Crystal	Symmetry	Case	Functional	Remark	Result	observed
CdNiOS	P4/nmm	-	BLYP	-	average volume per atom 17.2 Å^3/atom	-
Cr2FeGaN	P4/mmm	-	r2SCAN	doubtful	stiffness matrix element C44 36.42 GPa; atomic orbital magnetic moment (most magnetic element) 0.060 μB; Voigt-Reuss-Hill Poisson ratio ν_VRH 0.255; isotropic aggregate VP 5.112 km s⁻¹; transverse sound velocity vt of the polycrystalline aggregate 2.933 km s⁻¹; Debye temperature from elastic constants 425.4 K	-
dibarium trisilicate (Ba2Si3O8)	P21	-1.5% (001) biaxial strain	HSE06	-	average electron effective mass 0.46 m₀	-
MgSn2O3	C2/m	-	r2SCAN+D3(BJ)	-	average volume per atom 16.7 Å^3/atom	-
Sn5SSe3Te	I4mm	-	r2SCAN	-	length of lattice vector a 4.289 Å; lattice parameter c 30.80 Å; D_calc 5.804 g/cm³; average nearest-neighbor distance ⟨dNN⟩ 2.822 Å; minimum first-shell distance around Sn 2.669 Å; maximum first-shell Sn–neighbour separation r_max 3.663 Å	-
In3Al2As5	R3m	-	r2SCAN	-	D_calc 4.912 g/cm³; average nearest-neighbor distance ⟨dNN⟩ 2.526 Å; length of lattice vector a 4.194 Å; lattice parameter c 51.46 Å; average distance from the As site to its 4 nearest neighbors 2.572 Å	-
Co2Pd2Fe	I4mm	-	r2SCAN+SOC	-	net spin moment 1.46 μB/atom	-
La4IrRh3Au2	Cm	-	r2SCAN	-	average volume per atom 23.2 Å^3/atom	-
K2MnS2	Ibam	under uniaxial strain of +0.75% in the [100] direction	r2SCAN	-	average electron effective mass 3.23 m₀	-
Fe2Co3Pt2Ni	Pmm2	-	MACE-MPA-0 (machine-learned potential)	-	average volume per atom 12.5 Å^3/atom	-
PbH3Br	Cmc21	-	MACE-MPA-0+D3(BJ) (machine-learned potential)	doubtful: it relaxed to a cell whose proportions differ from the given one's by over 8%	bulk modulus B 5 GPa	-
ZrP	P63/mmc	on the lattice of NpP	PBEsol	-	average nearest-neighbor distance ⟨dNN⟩ 2.774 Å; average distance from the Zr site to its 8 nearest neighbors 2.835 Å	-
AgCd	Pm-3m	+0.75% biaxial strain in the (001) plane	PBEsol	-	average volume per atom 18.3 Å^3/atom	unstrained AgCd (Pm-3m): volume = 18.46 Å³/atom (diffraction)
NbW3S3Se5	P3m1	under biaxial strain of +2% in the (0001) plane, other dimensions fixed	HSE06+D3(BJ)	-	density of states within about 0.4 eV of the Fermi energy 0.203 states/eV per atom	-
Ba2Ni3Sb2O2	I4/mmm	-	PBEsol+SOC	-	density of states within about 0.2 eV of the Fermi energy 0.662 states/eV per atom; magnitude of the largest atomic orbital magnetic moment 0.106 μB	-
Pd5Mn2Sb	I4/mmm	-	PBEsol+SOC	not the ground state	density of states within about 0.2 eV of the Fermi energy 0.516 states/eV per atom; largest on-site spin moment 3.748 μB; magnitude of the largest atomic orbital magnetic moment 0.016 μB	-
GeSi2O6	C222	+1.6% (001) biaxial strain	PBEsol	-	average electron effective mass 0.54 m₀	-
Lu2CCl2	P-3m1	on the lattice of Sc2CCl2	mBEEF	-	average electron effective mass 0.39 m₀	-
Ga4NP2As	P3m1	-	SG4	-	average volume per atom 18.3 Å^3/atom	-
Co5PdNi2	R3m	-	PBEsol+DMFT	-	largest local d moment surviving at long times in the paramagnet 1.142 μB; largest instantaneous d-electron local moment 1.736 μB; QP mass enhancement 2.571	-
SbInPAs	R3m	-	rev-vdW-DF2	doubtful: the cells may differ in a second way, such as a distortion that only some of them made, so their differences needn't come from the stated change	average volume per atom 30.4 Å^3/atom	-
Ag2CdSiSe4	Pmn21	-	PBEsol	-	average volume per atom 24.9 Å^3/atom	-
MgAl2B6	P6/mmm	-	r2SCAN	-	length of lattice vector a 5.237 Å; lattice parameter c 3.292 Å; D_calc 3.040 g/cm³; average nearest-neighbor distance ⟨dNN⟩ 1.949 Å	-
Hf2SSeTe2	Pmm2	at 0.5 GPa	HSE06	-	theoretical band gap Eg 0.00 eV	-
Cd2Pt6Si	C2/m	-	PET-OMat-S (machine-learned potential)	-	formation energy per atom -0.37 eV atom⁻¹	-
NbMnGaC	P-6m2	-	MACE-MPA-0 (machine-learned potential)	-	average volume per atom 12.6 Å^3/atom	-
TiW2Al6	C222	-	SOGGA	-	average volume per atom 15.4 Å^3/atom	-
Ba2RuHgO6	Fm-3m	-	BEEF-vdW	-	average volume per atom 15.5 Å^3/atom	-
SrBa2Te3	P-3m1	-	LDA	-	reciprocal of the direction-averaged inverse hole effective mass 0.350 m₀	-
In2TeS4	C2/m	-	r2SCAN+D3(BJ)	-	bulk modulus B 20 GPa	-
BaLaBiZrO6	R3	-	HSE06	-	threshold energy for strong absorption (10 per micrometer) 5.065 eV; reflectivity at 589 nm 11.88 %; real refractive index (589 nm) 2.052; optical constant k at λ = 589 nm 0.000; real refractive index (193 nm) 2.679; optical constant k at λ = 193 nm 0.604	-
Cs3RhCl6	R-3	-	TPSS	-	theoretical band gap Eg 2.10 eV	-